Simulation summary

Crystal, Symmetry, Case, Method, Remark, Result, experiment
HfGa2-type TiAl2, -, pressure: 5 GPa, DFT-r2SCAN, -, lattice parameter along the a axis 3.896 Å; unit cell dimension c 23.85 Å; calculated density 3.736 g cm⁻³; mean nearest-neighbor separation 2.694 Å; shortest center-to-vertex distance in the Ti coordination polyhedron 2.695 Å; longest Ti–X distance (X = first-shell neighbor) 2.966 Å, "TiAl2 (I41/amd) at ambient pressure: density = 3.512 g/cm³ (X-ray density); TiAl2 (η, HfGa2 type, I41/amd) at ambient pressure: a = 3.971 Å"
alpha-BeCl2, Ibam, -, r²SCAN+D3(BJ), doubtful, lattice parameter along the a axis 5.144 Å, "a = 5.285, b = 9.807, c = 5.227 Å (diffraction, on the paper's own axes)"
orthorhombic In5As3S3, "Pmm2, #25", +3.6% biaxial strain parallel to (010), DFT-HSE06, -, lattice parameter along the a axis 4.340 Å; lattice constant b 12.37 Å; unit cell dimension c 6.226 Å; calculated density 4.447 g cm⁻³; mean nearest-neighbor separation 2.533 Å; shortest center-to-vertex distance in the S coordination polyhedron 2.394 Å, -
monoclinic Pd4Ag5, "C2/m, #12", +1.5% biaxial strain parallel to (001), DFT-r2SCAN, -, lattice parameter along the a axis 9.053 Å; lattice constant b 4.099 Å; unit cell dimension c 8.416 Å; calculated density 10.88 g cm⁻³; mean nearest-neighbor separation 2.797 Å; shortest center-to-vertex distance in the Ag coordination polyhedron 2.780 Å, -
tetragonal Ta2MoSi2, "P4/mbm, #127", -, DFT-r2SCAN, -, lattice parameter along the a axis 6.548 Å; unit cell dimension c 3.540 Å; calculated density 11.24 g cm⁻³; mean nearest-neighbor separation 2.506 Å, -
TlI-type SnS, -, +1.6% axial strain in the [010] direction, r²SCAN+rVV10, -, lattice parameter along the a axis 4.059 Å; lattice constant b 11.75 Å; unit cell dimension c 4.063 Å; calculated density 5.170 g cm⁻³; mean nearest-neighbor separation 2.580 Å; shortest center-to-vertex distance in the Sn coordination polyhedron 2.580 Å, unstrained SnS (Pnma): density = 5.27 g/cm³
orthorhombic VCo4Ga3, "Cmcm, #63", pressure: 2.5 GPa, DFT-PBEsol, -, lattice parameter along the a axis 5.612 Å; lattice constant b 11.40 Å; unit cell dimension c 5.673 Å; calculated density 9.071 g cm⁻³; mean nearest-neighbor separation 2.433 Å; shortest center-to-vertex distance in the V coordination polyhedron 2.426 Å, -
monoclinic ordered LiBa0.5Sr0.25Ca0.25P, "C2/m, #12", -1.5% axial strain in the [100] direction, DFT-HSE06, -, lattice parameter along the a axis 17.67 Å; lattice constant b 4.433 Å; unit cell dimension c 7.662 Å; calculated density 3.386 g cm⁻³; mean nearest-neighbor separation 2.751 Å; shortest center-to-vertex distance in the Li coordination polyhedron 2.510 Å, -
monoclinic Cu3Al5, "C2/m, #12", pressure: 4 GPa, DFT-r2SCAN, -, lattice parameter along the a axis 11.23 Å; lattice constant b 2.738 Å; unit cell dimension c 8.683 Å; calculated density 5.008 g cm⁻³; mean nearest-neighbor separation 2.548 Å; shortest center-to-vertex distance in the Cu coordination polyhedron 2.545 Å, -
monoclinic PtMoS4, "C2/m, #12", -, r²SCAN+rVV10, -, lattice parameter along the a axis 12.28 Å; lattice constant b 3.402 Å; unit cell dimension c 6.192 Å; calculated density 6.161 g cm⁻³; mean nearest-neighbor separation 2.407 Å; conventional unit-cell parameter β 119.1 °, -
trigonal W2TiS2Se4, "P3m1, #156", -2.4% axial strain in the [11-20] direction, r²SCAN+D3(BJ), -, lattice parameter along the a axis 3.303 Å; unit cell dimension c 19.58 Å; calculated density 7.252 g cm⁻³; mean nearest-neighbor separation 2.485 Å; shortest center-to-vertex distance in the S coordination polyhedron 2.415 Å; longest S–X distance (X = first-shell neighbor) 2.429 Å, -
tetragonal NiAg8, "I4/mmm, #139", -, DFT-r2SCAN, -, lattice parameter along the a axis 8.616 Å; unit cell dimension c 4.004 Å; calculated density 10.30 g cm⁻³; mean nearest-neighbor separation 2.809 Å; shortest center-to-vertex distance in the Ni coordination polyhedron 2.810 Å; longest Ni–X distance (X = first-shell neighbor) 2.829 Å, -
cubic PdAl2, "Fm-3m, #225", pressure: 16 GPa, DFT-r2SCAN, -, lattice parameter along the a axis 5.698 Å; calculated density 5.758 g cm⁻³; mean nearest-neighbor separation 2.467 Å; shortest center-to-vertex distance in the Al coordination polyhedron 2.467 Å; longest Al–X distance (X = first-shell neighbor) 2.467 Å; (V − V_0)/V_0 -10.02 %, -
orthorhombic Ti3Sn, -, -, DFT-r2SCAN, -, lattice parameter along the a axis 5.734 Å; lattice constant b 10.49 Å; unit cell dimension c 4.736 Å; calculated density 6.116 g cm⁻³; mean nearest-neighbor separation 2.819 Å; shortest center-to-vertex distance in the Sn coordination polyhedron 2.866 Å, "a = 5.87, b = 10.37, c = 4.76 Å (93 K, powder X-ray diffraction, on the paper's own axes); Ti3Sn (P63/mmc): density = 6 g/cm³"
monoclinic Pd2CoSn4, "C2/m, #12", -, DFT-r2SCAN, -, lattice parameter along the a axis 13.18 Å; lattice constant b 3.680 Å; unit cell dimension c 6.533 Å; calculated density 8.842 g cm⁻³; mean nearest-neighbor separation 2.604 Å; conventional unit-cell parameter β 117.7 °, -
trigonal Ba3Au2Zn2P4, "P-3m1, #164", -1% biaxial strain parallel to (0001), DFT-r2SCAN, -, lattice parameter along the a axis 4.276 Å; unit cell dimension c 16.68 Å; calculated density 6.666 g cm⁻³; mean nearest-neighbor separation 2.692 Å; shortest center-to-vertex distance in the Ba coordination polyhedron 3.232 Å; longest Ba–X distance (X = first-shell neighbor) 3.685 Å, -
monoclinic InSnBi, "Cm, #8", -, DFT-PBEsol, -, lattice parameter along the a axis 7.368 Å; lattice constant b 4.219 Å; unit cell dimension c 6.328 Å; calculated density 8.079 g cm⁻³; mean nearest-neighbor separation 3.080 Å; conventional unit-cell parameter β 112.4 °, -
orthorhombic InSb, "Cmcm, #63", -1% biaxial strain parallel to (010), DFT-r2SCAN, -, lattice parameter along the a axis 6.017 Å; lattice constant b 6.201 Å; unit cell dimension c 18.23 Å; calculated density 6.931 g cm⁻³; mean nearest-neighbor separation 2.959 Å; shortest center-to-vertex distance in the Sb coordination polyhedron 2.854 Å, unstrained InSb (F-43m): density = 5.76 g/cm³ (single crystal)
Sb2Se2Te, R-3m, -, HSE06+D3, -, lattice parameter along the a axis 4.091 Å; unit cell dimension c 29.70 Å; calculated density 6.122 g cm⁻³; mean nearest-neighbor separation 2.856 Å; shortest center-to-vertex distance in the Te coordination polyhedron 3.128 Å; longest Te–X distance (X = first-shell neighbor) 3.128 Å, a = 4.105 Å (tetradymite type)
trigonal Ti6Al2O, "P-3m1, #164", pressure: 3 GPa, DFT-r2SCAN, -, lattice parameter along the a axis 5.743 Å; unit cell dimension c 4.643 Å; calculated density 4.471 g cm⁻³; mean nearest-neighbor separation 2.247 Å; shortest center-to-vertex distance in the Ti coordination polyhedron 2.087 Å; longest Ti–X distance (X = first-shell neighbor) 2.087 Å, -
trigonal Co2AlSi2, "P-3m1, #164", -, DFT-r2SCAN, -, lattice parameter along the a axis 3.891 Å; unit cell dimension c 4.583 Å; calculated density 5.554 g cm⁻³; mean nearest-neighbor separation 2.270 Å; shortest center-to-vertex distance in the Co coordination polyhedron 2.246 Å; longest Co–X distance (X = first-shell neighbor) 2.693 Å, -
tetragonal YMnFeGe2, "I-4m2, #119", -, DFT-PBEsol, -, lattice parameter along the a axis 3.888 Å; unit cell dimension c 10.47 Å; calculated density 7.237 g cm⁻³; mean nearest-neighbor separation 2.496 Å; shortest center-to-vertex distance in the Fe coordination polyhedron 2.363 Å; longest Fe–X distance (X = first-shell neighbor) 2.363 Å, -
monoclinic Co5Pd2, "C2/m, #12", -, DFT-PBEsol, -, lattice parameter along the a axis 8.095 Å; lattice constant b 3.604 Å; unit cell dimension c 5.735 Å; calculated density 10.20 g cm⁻³; mean nearest-neighbor separation 2.513 Å; conventional unit-cell parameter β 98.80 °, -
tetragonal Ta2Se, "P4/nmm, #129", -1% biaxial strain parallel to (001), r²SCAN+D3(BJ), -, lattice parameter along the a axis 3.331 Å; unit cell dimension c 9.993 Å; calculated density 13.21 g cm⁻³; mean nearest-neighbor separation 2.704 Å; shortest center-to-vertex distance in the Se coordination polyhedron 2.651 Å; longest Se–X distance (X = first-shell neighbor) 2.856 Å, "unstrained Ta2Se (P4/nmm): a = 3.375, c = 9.832 Å"